crystal  symmetry  case  method  theoretical band gap [eV]  observed
GaSn₃I₅Cl₄  P3̄  -  HSE06+D3  2.67  -
Tl2CuVSe4  C2  -  DD-r2SCANH with spin-orbit coupling  1.25  -
Rb4NaVWO4F8  Pmm2  no spin  r2SCAN+rVV10  3.49  -
MgSc8(SH)6Se2S8  C2  -  DD-r2SCANH with spin-orbit coupling  3.28  -
CuHgTeI  Pna2₁  -  HSE06  1.71  -
Sr₂AuO₃  C2/m  -  r²SCAN  1.49  -
EuB₂O₄  R3̄  -  HSE06  2.27  -
K₂Ca(HF₂)₄  P4/nnc  -  HSE06  9.63  -
NbS₂I₂  C2/m  -  G0W0 with spin-orbit coupling  2.47  -
KBC₇  P6̄m2  -  r2SCAN+rVV10  0.47  -
Gd₂₀O₂₃(O₂)₇  C2/m  -  HSE06  4.68  -
zircon-type ScPO₄  -  -  TASK  5.85  optical gap 7.5 eV (powder, exciton peak in VUV luminescence excitation spectrum)